{"compound": "cubic Ba1 In2 O4", "space_group": "Fd-3m, cubic", "system": "neutral barium vacancy (V_Ba), supercell size: 28 atoms", "observed": "undoped Ba1 In2 O4 (monoclinic, P21/c): band gap = 2.8 eV (powder, diffuse reflectance)", "method": "HSE06", "remark": "doubtful", "computed widest DOS gap near the Fermi level E_F [eV]": 1.470}